Computed values

We ran SOGGA on TiAgLiMgSe4 [I-4, #82] and found that its elastic constant C33 is 48.99 GPa, its elastic constant C44 is 9.46 GPa, its highest Gamma-point phonon wavenumber of the calculated cell is 340.4 cm⁻¹, its Hill-averaged Poisson ratio is 0.406, its longitudinal wave velocity of the polycrystalline aggregate is 3.573 km/s and its polycrystalline shear wave velocity is 1.424 km/s.
When KSbO2 [C2/c, #15] is calculated with hybrid DFT (HSE06), the theoretical band gap is 3.0 eV.
When Ta2K3PO9 [P-3m1, #164] is calculated with hybrid DFT (HSE06), the theoretical direct gap E_g,dir is 4.060 eV.
We ran DFT (r2SCAN) on YRb3Cl6 [R-3, #148] (keeping the Rb3YBr6 lattice) and found that its average distance from each atom to its closest neighbor is 2.913 Å and its mean first-shell distance ⟨R⟩ for the Cl site is 2.681 Å.
When ZnCu2GeSeSTe2 [Cm, #8] is calculated with DFT (r2SCAN), the volume per atom is 24 Å³/atom.
Experimentally, GeS2 (I-42d) has a volume of 22.88 Å³/atom (diffraction). We ran PET-OMat-S (machine-learned potential) on GeS2 [I-42d] and found that its volume per atom is 26 Å³/atom.
We ran DFT-PBEsol on CaMgCu [I4mm] and found that its avg. Fermi velocity v_F is 5.176 10⁵ m/s, its G_Hill is 23.73 GPa, its VRH-averaged elastic modulus E is 59.69 GPa, its elastic constant C11 is 69.57 GPa, its elastic constant C12 is 27.95 GPa and its elastic constant C13 is 29.80 GPa.
We ran DFT (r2SCAN) on PdCuAs [P4/nmm, #129] and found that its ρ is 9.103 g/cc, its average distance from each atom to its closest neighbor is 2.564 Å, its lattice parameter along the a axis is 3.773 Å, its unit-cell parameter c is 6.276 Å and its Cu-site bond length averaged over the 12 nearest neighbours is 2.655 Å.
We ran hybrid DFT (HSE06) on ordered MgS0.5Se0.5 [I41/amd, #141] (under 2 GPa) and found that its theoretical band gap is 3.3 eV.
When SnPt2ZrCa [I-4m2, #119] is calculated with hybrid DFT (HSE06) (remark: without LO-TO splitting), the highest optical phonon frequency at Γ is 216 cm⁻¹.
We ran PET-MAD-S 1.6 (machine-learned potential) on K2HSBr [P21/m, #11] and found that its G_Hill is 8.41 GPa, its VRH-averaged elastic modulus E is 21.42 GPa, its Hill-averaged Poisson ratio is 0.273, its longitudinal wave velocity of the polycrystalline aggregate is 3.468 km/s, its polycrystalline shear wave velocity is 1.937 km/s and its Debye temperature from elastic constants is 210.6 K.
When AgVTi2 [P42/mmc, #131] is calculated with DFT (r2SCAN), the volume per atom is 16 Å³/atom.